DFT results

Formula & Space group & Case & Functional & Remark & Result & experiment \\
\hline
orthorhombic ordered In$_{0.6}$Al$_{0.4}$P$_{0.8}$Sb$_{0.2}$ & Imm2 & uniaxial strain ε = +0.8% along [100] & GGA-PBEsol & without LO-TO splitting & maximum zone-center phonon frequency (no LO-TO splitting) 398 cm-1 & - \\
tetragonal Al$_{2}$NOSc$_{4}$Zr$_{2}$ & I4/mmm & at the lattice parameters of Sc$_{4}$Zr$_{2}$In$_{2}$ON & PET-OMat-S (machine-learned potential) & without LO-TO splitting & maximum zone-center phonon frequency (no LO-TO splitting) 496 cm-1 & - \\
CsH2I & Pmmn & - & GGA-PBEsol & without LO-TO splitting & maximum zone-center phonon frequency (no LO-TO splitting) 4062 cm-1 & - \\
rhombohedral Fe$_{2}$IKO$_{6}$ & R3 & - & PBEsol+SOC & - & magnetization M 0.00 μB per atom & - \\
trigonal AgAuCl$_{6}$ & P312 & shear strain of +3.38% between the [0001] and [1$\bar{1}$00] directions & r²SCAN & without LO-TO splitting & maximum zone-center phonon frequency (no LO-TO splitting) 305 cm-1 & - \\
tetragonal NiPd$_{2}$Sc$_{3}$ & P4/mmm & -3% strain along [110], no Poisson relaxation & r²SCAN & without LO-TO splitting & maximum zone-center phonon frequency (no LO-TO splitting) 252 cm-1 & - \\
YO2 & C2/m & - & HSE06+BSE & - & binding energy of the lowest zero-momentum exciton 2.095 eV; first bright exciton energy E$_{X}$ 3.892 eV; refractive index at 589 nm including excitonic effects 2.070 & - \\
15R-CSi & R3m & +0.8% isotropic strain within the (11$\bar{2}$0) plane & Tersoff (force field) & - & volume per atom 10.2 Å^3/atom & unstrained CSi (P3m1): volume 10.35 Å³/atom (diffraction) \\
NaLiAg2HfS4 & P-42m & -1% biaxial strain in the (001) plane & rev-vdW-DF2 & - & E$_{strain}$ 0.962 meV per atom; ⟨σ$_{∥}$⟩ (tension positive) -0.725 GPa & - \\
theta-Al$_{2}$O$_{3}$ & C2/m & uniaxial strain ε = +1.6% along [100] & GGA-PBEsol & without LO-TO splitting & maximum zone-center phonon frequency (no LO-TO splitting) 820 cm-1 & unstrained Al2O3 (corundum, R-3c): highest zone-centre phonon 751 cm⁻¹ (ceramic, Raman backscattering) \\
trigonal GaSe$_{3}$Sn & P$\bar{3}$1m & (0001) in-plane biaxial strain of +1.5%, no out-of-plane cell relaxation & r²SCAN+D3(BJ) & doubtful: the gap is so narrow that the bands may be crossed or inverted & calculated direct gap E$_{g}$,dir 0.698 eV & - \\
TaWGeSi3 & P4mm & - & PET-MAD-S 1.6 (machine-learned potential) & - & K$_{0}$ 176 GPa & - \\